Simulation summary

Zr₂Sn₃Se₁₀ (C2/m, monoclinic), +1% biaxial strain in the (100) plane / PBE+D3(BJ) / longest Se bond length in the first coordination shell 2.786 Å / out-of-plane strain normal to (100) -1.023 %
ScInO2Se (P2/m) / PET-OMAD-S (machine-learned potential) / average volume per atom 16.6 A^3/atom
bcc Fe / LAK / magnetic moment per atom 2.68 μB per atom [expt.: saturation moment per atom 2.2 μB (bcc, 0 K)]
GeSi5N8 (Pm), +2.25% shear strain between [001] and [010] / PET-OMAD-S+D3(BJ) (machine-learned potential) / energy relative to the unstrained structure 1.387 meV/atom / shearing stress (τ) 1.830 GPa
Fe2CoNiB4 (Pm), +3.6% shear strain between [001] and [010] / GGA-PBEsol / magnetic moment per atom 0.14 μB per atom
ordered Zr₀.₂₅Ti₀.₇₅O₂ (C222, orthorhombic) / HSE06 / calculated min. direct gap 3.741 eV
CaZn₂PAs (P2/m, monoclinic) / LDA / electronic density of states near the Fermi level (within about 0.2 eV) 0.257 states/eV per atom
Co₂OS (P4̄m2, tetragonal), spins ferromagnetic / GGA-PBE / a-axis length 2.972 Å / c-axis lattice parameter 5.575 Å / D_calc 5.594 g cm⁻³ / mean NN distance 1.985 Å
VMo₂N₃ (P6̄m2, hexagonal), on the lattice of TiMo2N3 / GGA-PBEsol / mean NN distance 2.135 Å / avg. NN distance at the V site (6 neighbors) 2.091 Å
Cs₂Mn₃GeP₄ (C222, orthorhombic) / GGA-PBE / magnetic moment per atom 0.54 μB per atom
ordered Zr₀.₅Ti₀.₅Ge (P6̄m2, hexagonal), started as P3m1 / LDA / formation energy from the elements -0.70 eV atom⁻¹
CoPt (Pm3̄m, cubic) / GGA-PBE / average volume per atom 13.7 A^3/atom [expt.: CoPt (P4/mmm): volume 13.34 Å³/atom (diffraction)]
Li8PtO6 (R-3) / LDA / calculated band gap 2.17 eV
KLi2CuS2 (P-6m2) / PET-OMat-S (machine-learned potential) (remark: without LO-TO splitting) / ω_max(Γ) 372 cm^-1
wurtzite MgTe, +1% uniaxial strain along [1-100] / GGA-PBEsol / directional harmonic mean hole mass ⟨1/mh*⟩⁻¹ 0.443 m₀ / energy relative to the unstrained structure 0.326 meV/atom / tension-positive uniaxial stress 0.320 GPa
PbGeSSe (Pmc2₁, orthorhombic), -0.5% biaxial strain in the (010) plane / LAK (remark: doubtful: it relaxed to a cell whose proportions differ from the given one's by over 8%) / directional harmonic mean hole mass ⟨1/mh*⟩⁻¹ 1.335 m₀ / energy relative to the unstrained structure 0.159 meV/atom / half-trace of the in-plane stress tensor (compression negative) -0.190 GPa
CdAl₂Se₂Te₂ (Ama2, orthorhombic), C2 order with 50% unlike pairs / PET-OMAD-S (machine-learned potential) / average volume per atom 28.6 A^3/atom
In₂GaAs₂Sb (I4mm, tetragonal) / GGA-PBEsol (remark: doubtful) / electronic density of states near the Fermi level (within about 0.2 eV) 0.570 states/eV per atom
YSn3 (Fm-3m) / GGA-PBEsol (remark: doubtful: the cell is unstable against strain in DFT) / elastic constant C11 15.21 GPa / elastic constant C12 80.17 GPa / elastic constant C44 8.26 GPa
TaRuN₂ (P6̄, hexagonal) / LDA / calculated band gap 0.00 eV
Y₃BiO₄Se₂ (Amm2, orthorhombic) / PBE0@PBE / calculated min. direct gap 3.767 eV
MgCoAu (Amm2, orthorhombic) / r²SCAN / magnetic moment per atom 0.61 μB per atom
L12 FePd₃, +0.8% biaxial strain in the (110) plane / MACE-MPA-0 (machine-learned potential) / energy relative to the unstrained structure 1.916 meV/atom / half-trace of the in-plane stress tensor (compression negative) 2.567 GPa
AgInSn (Cm, monoclinic), +2% biaxial strain in the (010) plane / r²SCAN / calculated band gap 0.00 eV